Simulation summary

Within PBEsol, Al2GaBAs4 (space group P-42m) (+2.4% biaxial strain in the (001) plane) is found to have a theoretical minimum vertical band gap of 0.549 eV. Within LDA (VWN), Fe8Co7Ni (space group P4/mmm) (at 3 gigapascals) is found to have a magnetic moment of 2.2 μ_B/atom. Within PBEsol, HfZrO4 (space group P-4m2) (under biaxial strain of +1.5% in the (001) plane) is found to have an energy difference ΔE with respect to the unstrained lattice of 8.456 meV/atom and an average in-plane stress (tensile positive) of 8.462 GPa. Within PBE, LiHS (space group Pmc21) (-2% uniaxial strain parallel to [010]) is found to have a theoretical minimum vertical band gap of 3.550 eV. layered hexagonal AlN (space group P63/mmc) was studied in PBEsol0, where its theoretical minimum vertical band gap equals 5.585 eV. When AlN (F-43m) is measured, the smallest direct gap is 5.93 eV (film, spectroscopic ellipsometry). Within LDA, TlGaPAs (space group Pmm2) is found to have a volume of 24 Å³/atom. Within SevenNet-l3i5 (machine-learned potential), VMoCo2Si2 (space group P-4m2) (at 1.5 gigapascals) is found to have a volume of 14 Å³/atom. Within PBE, Na2Li2Se3S (space group P3m1) is found to have an a-axis length of 4.432 Å, a lattice constant c of 10.45 Å, a density of 3.072 g cm⁻³ and an average nearest-neighbor distance of 2.635 Å. Within r2SCAN+D3(BJ)-ATM, HfSnO4 (space group Pmma) (under biaxial strain of -3% in the (100) plane) is found to have an electron effective mass of 0.74 m_e. rock-salt NaI (under biaxial strain of +2.4% in the (110) plane) was studied in HSE06@PBE, where its theoretical bandgap equals 4.5 eV. Measurements on unstrained NaI (Fm-3m) find a band gap of 5.8 eV. A sheet of NiSBr (+6% uniaxial strain along a shortest lattice vector) was studied in rSCAN, where its DOS within ~0.2 eV of E_F equals 0.646 states/eV per atom. AuScZn2 (space group Fm-3m) was studied in PET-MAD-S 1.6 (machine-learned potential), where its formation energy equals -0.5 eV/atom. Within PBEsol, InGa2P3 (space group P3m1) is found to have a Debye temperature derived from elastic moduli of 372.6 K. Within PET-OMat-S (machine-learned potential), CdAs2O6 (space group P-31m) (remark: without LO-TO splitting) is found to have a highest Γ-point phonon frequency of 705 cm-1. Within PBEsol, CdZn4Se5 (space group I-4m2) (+2.25% shear deformation between [110] and [001]) is found to have a hole eff. mass (directional harmonic avg.) of 0.212 m_e. Within SCAN, IrCoNi2Si4 (space group Pm) (under biaxial strain of +2.4% in the (001) plane) is found to have a DOS within ~0.2 eV of E_F of 0.316 states/eV per atom.